formula & symmetry & system & theory & remark & result & measured \\
\hline
AlNbC$_{2}$ & P6$_{3}$mc & - & DFT-PBE & - & calculated bandgap energy 0.6 eV & - \\
Al$_{3}$SbAs$_{2}$ & P3m1 & (0001) biaxial strain, ε = -3% & PBEsol+D3 & - & strain energy E$_{s}$ 20.75 meV per atom; half-trace of the in-plane stress tensor (compression negative) -4.640 GPa & - \\
SiO2 & C2/c & +0.8% biaxial strain in the (010) plane & DFT-PBE & doubtful & reciprocal of the direction-averaged inverse hole effective mass 2.497 m_e & - \\
ferroelectric LiTaO$_{3}$ & R3c & uniaxial [11$\bar{2}$0] strain of -1% & DFT-PBEsol & - & c 13.82 angstrom; mass per unit volume 7.485 g cm⁻³; mean nearest-neighbour distance 1.939 angstrom; shortest O–neighbor distance in the first coordination shell 1.917 angstrom; longest O–X distance (X = first-shell neighbor) 2.286 angstrom; strain averaged over the two transverse directions 0.216 % & unstrained LiTaO3 (R3c): a = 5.154, c = 13.781 Å (single crystal, 298 K, congruent composition), density 7.3 g/cm³ \\
LiMg$_{14}$Ga & Amm2 & - & DFT-PBE & - & density of states N(E) averaged over approximately E$_{F}$ ± 0.4 eV 0.384 states/eV per atom & - \\
anti-K2NiF4-type Ca$_{4}$As$_{2}$O & - & - & DFT-PBE & - & unit-cell edge length a 4.566 angstrom; c 15.49 angstrom; mass per unit volume 3.353 g cm⁻³; mean nearest-neighbour distance 2.585 angstrom & a = 4.537 Å \\
In$_{4}$AlBN$_{6}$ & P3m1 & - & r2SCAN0 & - & calculated bandgap energy 2.0 eV & - \\
TaPtSe$_{4}$ & P2/m & - & AM05 & - & density of states N(E) averaged over approximately E$_{F}$ ± 0.2 eV 0.563 states/eV per atom & - \\
PtCo3SnS2 & R-3m & -0.8% uniaxial strain along [0001] & DFT-PBEsol & - & magnetization M 0.4 μB/atom & - \\
W3MoTe8 & P-6m2 & - & rVV10 & - & B$_{0}$ 41 GPa & - \\
TiMo5 & P4/mmm & -2% uniaxial strain along [100] & EAM (force field) & - & strain energy E$_{s}$ 6.152 meV per atom; uniaxial stress (tension positive) -6.179 GPa & - \\
Ti10CuSn6 & P-31m & +3% shear strain between [1-100] and [11-20] & DFT-PBEsol & - & density of states N(E) averaged over approximately E$_{F}$ ± 0.4 eV 0.966 states/eV per atom; strain energy E$_{s}$ 1.889 meV per atom; τ 1.272 GPa & - \\